* CuAl in P4/mmm, No. 123: LDA ΔEf -0.17 eV/atom; vs observed: CuAl (C2/m): formation enthalpy -9.8 kcal/mol (298 K)
* NiSn2B2O6 in P21/c, No. 14: PBE+U ΔEf -2.03 eV/atom
* Al5CuTi2IrCo in Pm, No. 6: SevenNet-0 (machine-learned potential) cell volume per atom 14.3 Å³ per atom
* CrNbCN in P3m1, No. 156: PBEsol average DOS within approximately ±0.2 eV of the Fermi level 0.229 states/eV per atom, Fermi-surface average of vF 2.668 10⁵ m/s
* WMoN2Br2 in P-6m2: PBE+D3(BJ) average DOS within approximately ±0.2 eV of the Fermi level 0.709 states/eV per atom
* AlFeBi2O6 in R3, No. 146, [1-100], [0001] shear strain component = +2.25%: HSE06 total magnetic moment per atom 0.50 μB per atom
* InCsO2 in P63/mmc, No. 194, under an applied pressure of 4 GPa: LDA computed VBM–CBM gap 2.48 eV
* FeNi in R-3m: PBE total magnetic moment per atom 1.60 μB per atom; vs observed: FeNi (alloy, Fm-3m): saturation moment per atom 1.64 μB (magnetic induction)
* NiReP in P-62m, No. 189: PBE volumetric mass density 12.63 g/cm^3, average nearest-neighbour interatomic distance 2.282 Å, cell length a 5.796 Å, cell length c 3.740 Å, average of the 11 shortest interatomic distances from the Re site 2.657 Å
* cubic perovskite TiCaO3, under an applied pressure of 1.5 GPa: r²SCANh computed VBM–CBM gap 3.19 eV; vs observed: TiCaO3 (orthorhombic perovskite, Pnma) at ambient pressure: band gap 3.5 eV
* InPS4 in I-4, No. 82, under an applied pressure of 2 GPa: PBE+D3 computed minimum direct band gap 2.419 eV; vs observed: InPS4 (I-4) at ambient pressure: band gap 3.44 eV
* Nb2TaP3 in Immm, No. 71: MACE-MPA-0 (machine-learned potential) (remark: without LO-TO splitting) highest-frequency Γ mode without LO–TO splitting 331 cm-1
* CdCl2-type CoCl2, +1.6% strain along the [11-20] axis, no transverse cell relaxation: vdW-DF-cx maximum local spin moment 2.457 Bohr magnetons, energy relative to the unstrained structure 0.668 meV/atom, longitudinal stress in uniaxial tension (+) or compression (−) 0.743 GPa; vs observed: unstrained CoCl2 (rhombohedral, R-3m): ordered moment 3.1 μB (for Co, neutron diffraction)
* Al3ScC3 in P63/mmc, No. 194, (0001) plane strained biaxially by +0.75%: r²SCAN out-of-plane strain normal to (0001) -0.307 %
* L11 CoPt in R-3m, no spin: MS2 (remark: doubtful: it includes the strain energy of another functional's geometry) relative energy (reference: run with ferromagnetic initial moments) 514.6 meV per Co atom
* In in Pm-3m: WC average DOS within approximately ±0.2 eV of the Fermi level 0.535 states/eV per atom, Fermi-surface average of vF 13.43 10⁵ m/s
* In2Al4As4BiP in P3m1, No. 156, under an applied pressure of 4.5 GPa: PBEsol cell volume per atom 23.7 Å³ per atom
* Sn7CdO8 in Cm: rev-vdW-DF2 ΔEf -1.28 eV/atom
* W2S3Te in P3m1, -3.6% uniaxial strain along [1-100]: PBE+D3(BJ) cell length a 3.153 Å, cell length c 12.58 Å, volumetric mass density 8.872 g/cm^3, average nearest-neighbour interatomic distance 2.440 Å, shortest W–X distance (X in the first shell) 2.382 Å, longest W–neighbour distance in the first coordination sphere 2.714 Å
* AlNbTiC in P-3m1, No. 164, (0001) plane strained biaxially by +1.5%, remaining dimensions unchanged: PBE average nearest-neighbour interatomic distance 2.352 Å, shortest Nb–X distance (X in the first shell) 2.191 Å, longest Nb–neighbour distance in the first coordination sphere 2.191 Å
* Ag3PS4 in Pmn21, No. 31, (001) plane strained biaxially by +3.6%, remaining dimensions unchanged: r²SCAN average nearest-neighbour interatomic distance 2.262 Å, shortest P–X distance (X in the first shell) 2.058 Å, longest P–neighbour distance in the first coordination sphere 2.086 Å
* Cu2CsCl3 in Cmcm, No. 63: PET-MAD-S 1.6 (machine-learned potential) (remark: doubtful: it relaxed to a cell whose proportions differ from the given one's by over 8%) ΔEf -1.18 eV/atom
* ZnTlY3P4 in P-43m, No. 215, (001) plane strained biaxially by +0.8%: PBE volumetric mass density 3.983 g/cm^3, average nearest-neighbour interatomic distance 2.644 Å, shortest Zn–X distance (X in the first shell) 2.496 Å, longest Zn–neighbour distance in the first coordination sphere 2.496 Å, out-of-plane strain normal to (001) -0.792 %
* Ga4P3As in Pm: PBEsol GH 49.95 GPa, polycrystalline Young's modulus (Hill) 124.3 GPa, ν (Hill average) 0.244, Vickers hardness HV from an empirical formula 7.543 GPa, isotropic aggregate VP 5.737 km/s
* Zr2S3Se in P3m1, on the lattice of Sn2S3Se: PBE+D3(BJ) average nearest-neighbour interatomic distance 2.587 Å, average of the 6 shortest interatomic distances from the Zr site 2.599 Å
* Cr12B3As2P4 in Pm, No. 6: PBE cell volume per atom 11.7 Å³ per atom
* Sc2PbTe4, freestanding sheet: PW91 computed minimum direct band gap 1.297 eV
* TiNbRu4Al2 in P4/mmm, +2% biaxial strain in the (001) plane, other dimensions held: WC computed VBM–CBM gap 0.00 eV
* RuAs4 in P21/c, No. 14, (100) plane strained biaxially by +1%: PET-MAD-S 1.6 (machine-learned potential) energy relative to the unstrained structure 2.654 meV/atom, average in-plane stress (tensile positive) 2.199 GPa
* CuPt-ordered Ga2AsSb in R3m, No. 160: PBEsol cell volume per atom 26.1 Å³ per atom
* NbNaCl6, freestanding sheet, -3% in-plane biaxial strain: PBE computed minimum direct band gap 2.303 eV
* 15R-SiC, (0001) plane strained biaxially by -1%: PET-OMat-S (machine-learned potential) energy relative to the unstrained structure 3.883 meV/atom, average in-plane stress (tensile positive) -6.054 GPa